[LDA] Ta3SiC4 [P-43m, No. 215]: calculated band gap Eg = 0.00 eV
[LDA] TiMo [Cmmm, No. 65] (remark: doubtful: it includes the strain energy of another functional's geometry): energy relative to the Pmm2 phase = -7.09 meV per atom
[LDA] Na4IrO4 [I4/m, No. 87], uniaxially strained by -2.4% along [110]: electronic density of states near the Fermi level (within about 0.2 eV) = 0.460 states/eV per atom, spin polarization ratio near the Fermi energy = -6.23 %, largest on-site spin moment = 1.259 μ_B, ΔE vs. the undeformed cell = 2.764 meV per atom, uniaxial stress σ (positive in tension) = -2.867 GPa
[GGA-PBEsol] GeSi3 [C2/m, No. 12], under 1 GPa pressure: cell volume per atom = 20.5 Å^3/atom
[GGA-PBEsol] AgPd2AuIn2 [P3m1, No. 156], (11-20) biaxial strain, ε = +1.6%: electronic density of states near the Fermi level (within about 0.2 eV) = 0.386 states/eV per atom, ΔE vs. the undeformed cell = 4.470 meV per atom, mean in-plane normal stress in the tension-positive convention = 2.536 GPa
[GGA-PBEsol] CoNiSi2 [Pmn21], on the lattice of CoNiGe2: electronic density of states near the Fermi level (within about 0.2 eV) = 0.359 states/eV per atom
[r²SCAN] LaY4P5 [R-3m, No. 166]: heat of formation = -1.87 eV atom⁻¹
[GGA-PBE] B1 tantalum carbide: cell volume per atom = 11.2 Å^3/atom; vs lab value: volume 11.04 Å³/atom (diffraction)
[SevenNet-0 (machine-learned potential)] Ba2AsTaO6 [P4/mmm, No. 123]: cell volume per atom = 14.5 Å^3/atom
[GGA-PBEsol] WCrO6, sheet: mean nearest-neighbour distance = 1.749 Å, thickness between the outermost atoms = 6.258 Å, a-axis length = 3.621 Å, lattice constant b = 3.649 Å, mean distance between the Cr site and its first-shell neighbors = 1.557 Å
[MACE-MPA-0+D3(BJ) (machine-learned potential)] InGa5As6 [P3m1, No. 156], uniaxial [0001] strain of -3%, laterally clamped: ΔE vs. the undeformed cell = 10.58 meV per atom, uniaxial stress σ (positive in tension) = -4.868 GPa
[GGA-PBE] Mg3ZnO4 [Cm, No. 8]: cell volume per atom = 12.2 Å^3/atom
[HSE] ZnCdHfGeO6 [R3, No. 146], (0001) biaxial strain, ε = +2.25%: calculated band gap Eg = 3.76 eV
[MACE-MPA-0 (machine-learned potential)] Li4Ag2ZnGa [R3m, No. 160]: elastic stiffness constant C44 = 17.39 GPa, ν (Hill average) = 0.295, aggregate compressional wave velocity VP = 3.768 km s⁻¹, polycrystalline shear wave velocity = 2.033 km s⁻¹, elastic Debye temperature θD = 269.8 K
[GGA-PBEsol] Sb2SeTe2, isolated sheet, strained +3% along both in-plane axes (remark: doubtful): CBM depth below vacuum = 4.60 eV
[r²SCAN] LaThW2B8 [Amm2, No. 38], (001) biaxial strain, ε = -0.75%: longest B–neighbour distance in the first coordination sphere = 1.944 Å, ε⊥ (normal to the (001) plane) = 0.365 %
[GGA-PBE] SnGeSiO6 [P2]: electron effective mass m* = 0.49 m_e
[LDA] PtSSe, isolated sheet, strained +1.5% along both in-plane axes: CBM depth below vacuum = 4.74 eV
[PET-OMat-S (machine-learned potential)] Pt3ZnO6 [Cmmm, No. 65], uniaxially strained by +0.5% along [100]: cell volume per atom = 11.6 Å^3/atom
[r²SCAN] LaZr3Si4 [Pm, No. 6]: heat of formation = -0.80 eV atom⁻¹
[GGA-PBE] Zn2SnGeN4 [Pc, No. 7]: softest optical mode frequency at q = 0 (negative if unstable) = 103.8 cm^-1
[GGA-PBEsol] SrLa2TiO6 [R32, No. 155] (remark: doubtful): harmonic mean of the directional hole effective masses = 3.789 m_e
[LDA] AgSb2Au [Cmmm], at 4.5 GPa: electronic density of states near the Fermi level (within about 0.2 eV) = 0.381 states/eV per atom, Fermi velocity averaged over the Fermi surface = 12.31 10⁵ m/s
[r²SCAN] SrCaTi2O6 [I-42m, No. 121] (remark: doubtful): electron effective mass m* = 0.85 m_e
[revPBE] chromium(II,III) fluoride [C2/c, No. 15], uniaxially strained by -1.5% along [010]: largest on-site spin moment = 3.721 μ_B, ΔE vs. the undeformed cell = 1.449 meV per atom, uniaxial stress σ (positive in tension) = -2.163 GPa; vs lab value: unstrained Cr2F5 (C2/c): ordered moment 2.66 μB (for Cr, 2 K, neutron powder diffraction)
[GGA-PBEsol] zirconium titanate [C2/m, No. 12], (010) biaxial strain, ε = -0.75%: a-axis length = 12.61 Å, lattice constant b = 3.887 Å, c lattice constant = 6.713 Å, calculated density = 4.289 g/cm^3, mean nearest-neighbour distance = 1.902 Å, minimum first-shell distance around O = 1.750 Å; vs lab value: unstrained ZrTiO4 (orthorhombic, Pbcn): density 5.15 g/cm³ (theoretical density from unit cell)
[LDA] wurtzite indium nitride [P6_3mc, No. 186]: cell volume per atom = 14.9 Å^3/atom; vs lab value: volume 15.39 Å³/atom (diffraction)
[MACE-MPA-0 (machine-learned potential)] La2ScTiO6 [P4/mmm]: bulk modulus = 181 GPa
[GGA-PBEsol] TaNbN2 [P-6m2, No. 187]: softest optical mode frequency at q = 0 (negative if unstable) = 183.5 cm^-1
[GGA-PBEsol] BaGa2As2 [P21/c], -4.5% biaxial strain in the (010) plane: longest As–neighbour distance in the first coordination sphere = 2.565 Å, ε⊥ (normal to the (010) plane) = 3.967 %
[GGA-PBE] SnPb2S3 [I4/mmm, No. 139], uniaxial [001] strain of +1.5%, laterally clamped: ΔE vs. the undeformed cell = 2.159 meV per atom, uniaxial stress σ (positive in tension) = 1.688 GPa
[LDA] Bi4S3Te3 [R3m], -2% uniaxial strain along [1-100] (remark: doubtful: the gap is so narrow that the bands may be inverted): electron effective mass m* = 0.24 m_e